Calculated properties

Formula; Symmetry; Case; experimental value; Theory; Calculated band gap [eV]
trigonal K2Sn2CTe; #156; (11-20) surface, 5.7 Å thick film; -; optB86b-vdW; 0.00
rhombohedral MgCdSnGeO6; #146; -; -; PBE; 2.00
D022 niobium trialuminide; #139; (100) surface, 3.8 Å thick film; bulk NbAl3 (phase not stated): band gap = 0 eV (metallic, no gap); optB88-vdW; 0.00
orthorhombic ScTaRu2Si2; #31; (100) surface, 4.0 Å thick film; -; PBE; 0.00
CdSnTe3; R3m; -; -; PBE+D3(BJ); 0.00
GdVO4; I41/amd; -; -; HSE06; 4.37
ε-InSe; P-6m2; sheet, 3 layers; InSe (P-6m2): optical gap = 1.9 eV (film, 2 layers, 300 K, photoluminescence); r2SCAN+D3(BJ); 1.22
monoclinic Au6Ag; #12; (001) surface, 6.4 Å thick film; -; PBEsol; 0.00
AlBN2; -; (11-20) slab, roughly 7 angstroms thick, using the ordered phase's crystallographic axes; -; PBE0@PBE; 4.38
orthorhombic ordered Sc0.75Al0.25N; #47; -; -; PBEsol0; 2.00
rhombohedral rubidium hexafluoroarsenate; #148; (11-20) surface, 7.6 Å thick film; -; HSE06@PBE; 8.23
tetragonal Hf2SnGeSi4O16; #115; -; -; HSE06@PBE; 3.00